rhombohedral SnPbSi6 (tin lead silicide) (R3m, #160) / GFN1-xTB (tight binding) (remark: without LO-TO splitting) / highest Γ-point phonon frequency: 440 1/cm
Ba2CoS2Br2 (I4/mmm), spins alternating (110) planes / GGA-PBE / ρ: 4.712 g/cm3 / mean NN distance: 2.821 Å
trigonal Hg6SSe2Te3 (P3m1, #156), sheared by +3.6% between the [0001] and [1-100] axes / LDA / theoretical bandgap energy: 0.00 eV
trigonal TiSeTe (P-3m1, #164), (0001)-plane biaxial strain: -1% / LDA / atomic volume: 23.4 Å³ per atom
rhombohedral BiRuO3 (bismuth ruthenium oxide) (R3c, #161) / LAK / DOS near E_F (about ±0.2 eV): 0.631 states/eV per atom
cubic InAlO3 (indium aluminum oxide) (Pm-3m, #221) / PBE+rVV10L / theoretical bandgap energy: 0.00 eV
trigonal Sn4Ge2Se3Te3 (P3m1, #156) / PET-OMat-S (machine-learned potential) (remark: without LO-TO splitting) / highest Γ-point phonon frequency: 172 1/cm
hexagonal NbReS4 (niobium rhenium sulfide) (P-6m2, #187) / rev-vdW-DF2 / theoretical bandgap energy: 0.00 eV [experiment: NbReS4 (alloy, P-6m2): optical gap 1.03 eV (1 layer, FTIR absorption onset)]
ilmenite TiCdO3 (R-3, #148), (0001)-plane biaxial strain: +2% / GGA-PBEsol / atomic volume: 12.0 Å³ per atom [experiment: unstrained TiCdO3 (R-3): volume 11.85 Å³/atom (diffraction)]
tetragonal Fe3Co2Ni7 intermetallic (P-4m2, #115) / revPBE / DOS near E_F (about ±0.4 eV): 0.747 states/eV per atom / spin polarisation of the electronic states near the Fermi level: -51.13 % / highest spin moment of any atom: 2.814 Bohr magnetons
trigonal Mg3HgS3Se (P3m1, #156) / r²SCAN / bulk modulus B_0: 57 GPa
rhombohedral CsAgH2 (cesium silver hydride) (R-3m, #166) / revTPSS (remark: doubtful: it includes the strain energy of another functional's geometry) / formation enthalpy: 0.37 eV atom⁻¹
SI2 (P42/mnm) / rev-vdW-DF2 / stiffness matrix element C44: 0.31 GPa
rhombohedral CoAg intermetallic (R-3m, #166), pressure: 6 GPa / GGA-PBE / ΔV/V: -4.195 %
zinc-blende HgTe / LDA / Hill-averaged shear modulus G_H: 15.73 GPa / Young's modulus E in the Hill approximation: 42.99 GPa / stiffness matrix element C44: 23.56 GPa / shear sound speed (polycrystalline): 1.395 km s⁻¹ / Debye characteristic temperature from elastic data: 144.9 K [experiment: shear modulus 14.7 GPa, Young's modulus 39.4 GPa (290 K, Hill average from single-crystal stiffnesses), C44 21.1 GPa (single crystal), Debye temperature 143 K (cubic)]
hexagonal VMnS2Se2 (P-6m2, #187) / r2SCAN+rVV10 (remark: not the ground state) / net spin moment: 0.57 μ_B/atom
trigonal GeSi3 (P3m1, #156), (0001)-plane biaxial strain: +1.5% / GFN1-xTB (tight binding) / atomic volume: 23.1 Å³ per atom
monoclinic NiPdGeSi (Pm, #6) / LDA / DOS near E_F (about ±0.2 eV): 0.256 states/eV per atom
C15 LuFe2 (Fd-3m), spins ferromagnetic / LDA (VWN) / DOS near E_F (about ±0.2 eV): 0.955 states/eV per atom / spin polarisation of the electronic states near the Fermi level: 17.00 % / highest spin moment of any atom: 1.683 Bohr magnetons [experiment: LuFe2 (C15 cubic Laves, Fd-3m): ordered moment 1.7 μB (for Fe, neutron diffraction)]
cubic YHF (F-43m, #216), pressure: 12 GPa / GGA-PBE / wavenumber of the lowest-lying optical phonon at the Brillouin zone centre (negative if imaginary): 352.9 1/cm
tetragonal HfZr2Se6 (hafnium zirconium selenide) (I4/mmm, #139) / GGA-PBE (remark: doubtful) / DOS near E_F (about ±0.2 eV): 0.374 states/eV per atom
pyrochlore Zr2Lu2O7 (Fd-3m, #227) / GGA-PBEsol / atomic volume: 12.6 Å³ per atom
hexagonal BN, [1-100] axis strained by +1.5%, remaining dimensions unchanged / PBE0@PBE / theoretical direct gap E_g,dir: 5.515 eV [experiment: BN (hexagonal (layered), P63/mmc): smallest direct gap 6.42 eV (film, 300 K, photocurrent excitation spectroscopy)]
PbVCSn (Pmm2) / GGA-PBE (remark: without LO-TO splitting) / highest Γ-point phonon frequency: 620 1/cm
orthorhombic Al2InP2As (Imm2, #44) / r2SCAN+D3(BJ) / theoretical bandgap energy: 1.69 eV
cubic C (Fd-3m, #227), (001)-plane biaxial strain: +0.5% / HSE / theoretical direct gap E_g,dir: 6.828 eV [experiment: unstrained C (diamond, Fd-3m): smallest direct gap 7.4 eV (300 K)]
trigonal HgZn5S6 (mercury zinc sulfide) (P3m1, #156) / GGA-PBEsol / unit cell dimension a: 3.835 Å / lattice parameter c: 19.01 Å / ρ: 4.939 g/cm3 / mean NN distance: 2.332 Å
monoclinic CoPtSi2 (cobalt platinum silicide) (P21, #4), biaxially strained by -3% in the (001) plane, cell otherwise fixed / GGA-PBE / DOS near E_F (about ±0.2 eV): 0.370 states/eV per atom / average of the two in-plane principal stresses (tension taken as positive): -15.18 GPa
Rb2AgSbCl6 (Fm-3m) / PET-MAD-S 1.6 (machine-learned potential) / atomic volume: 30.0 Å³ per atom
tetragonal HfVS4 (hafnium vanadium sulfide) (P-4m2, #115) / GGA-PBEsol / ρ: 5.530 g/cm3 / mean NN distance: 2.456 Å / unit cell dimension a: 4.196 Å / lattice parameter c: 6.101 Å / avg. NN distance at the V site (4 neighbors): 2.415 Å
trigonal ZrSiC2 (P3m1, #156) / LDA (remark: doubtful: it includes the strain energy of another functional's geometry) / formation enthalpy: -0.04 eV atom⁻¹
tetragonal MgTi11Si8 (magnesium titanium silicide) (P4/m, #83) / PET-MAD-S 1.6 (machine-learned potential) / Hill-averaged shear modulus G_H: 98.59 GPa / Young's modulus E in the Hill approximation: 234.1 GPa / stiffness matrix element C11: 270.0 GPa / stiffness matrix element C12: 51.54 GPa / stiffness matrix element C13: 75.03 GPa / stiffness matrix element C33: 187.4 GPa